{"formula": "hexagonal ScAgO₂", "sg": "P6₃/mmc, #194", "case": "P = 16 GPa", "xc": "PBEsol", "mean atomic volume [Å³/atom]": 12.3}
{"formula": "tetragonal Rb₂KTeH", "sg": "P4/mmm, #123", "case": "[100] axis strained uniaxially by +3%", "xc": "r²SCAN", "mean atomic volume [Å³/atom]": 34.5}
{"formula": "cubic Mo₃Ir", "sg": "Pm3̄n, #223", "case": "P = 2.5 GPa", "xc": "HSEsol", "mean atomic volume [Å³/atom]": 14.7}
{"formula": "Ta2S5", "sg": "Cmmm", "xc": "optB86b-vdW", "mean atomic volume [Å³/atom]": 24.3}
{"formula": "triclinic PtSe₂I₆", "sg": "P1̄, #2", "xc": "rev-vdW-DF2", "mean atomic volume [Å³/atom]": 36.8}
{"formula": "GeSi", "sg": "Iba2", "xc": "GFN1-xTB (tight binding)", "mean atomic volume [Å³/atom]": 21.3}
{"formula": "trigonal La₂ZrN₃", "sg": "P3̄m1, #164", "xc": "PET-OMAD-S (machine-learned potential)", "mean atomic volume [Å³/atom]": 15.6}
{"formula": "tetragonal CoPd₂Ni", "sg": "P4/mmm, #123", "xc": "r²SCAN", "remark": "doubtful: it relaxed to a cell whose proportions differ from the given one's by over 8%", "mean atomic volume [Å³/atom]": 13.2}
{"formula": "tetragonal Cs₂TeO₄", "sg": "I4/mmm, #139", "xc": "SCAN+rVV10", "mean atomic volume [Å³/atom]": 17.8}
{"formula": "orthorhombic ordered Sn₀.₅Ge₀.₂Si₀.₃", "sg": "Imm2, #44", "case": "biaxially strained by -0.8% in the (100) plane", "xc": "HISS", "mean atomic volume [Å³/atom]": 26.8}
{"formula": "trigonal ordered In₀.₂₅Ga₀.₇₅Te₀.₅S₀.₅", "sg": "P3m1, #156", "xc": "vdW-DF3-opt1", "mean atomic volume [Å³/atom]": 26.7}
{"formula": "delafossite AgInO₂", "sg": "R3̄m, #166", "case": "biaxially strained by +1.6% in the (112̄0) plane", "xc": "r²SCAN", "mean atomic volume [Å³/atom]": 15.1, "experiment": "unstrained AgInO2 (R-3m): volume = 14.63 Å³/atom (diffraction)"}
{"formula": "trigonal CoAuCu", "sg": "P3m1, #156", "case": "biaxially strained by +3% in the (112̄0) plane", "xc": "HISS", "mean atomic volume [Å³/atom]": 15.1}
{"formula": "perovskite-type LaRh₃B", "xc": "HSE06", "mean atomic volume [Å³/atom]": 15.2, "experiment": "volume = 15.42 Å³/atom (diffraction)"}
{"formula": "MoNi2Cu", "sg": "P4/mmm", "xc": "WC", "mean atomic volume [Å³/atom]": 11.9}
{"formula": "orthorhombic TeO₃", "sg": "Pnnm, #58", "xc": "r2SCAN+D3(BJ)+SOC", "mean atomic volume [Å³/atom]": 11.7, "experiment": "TeO3 (R-3c): volume = 11.27 Å³/atom (diffraction)"}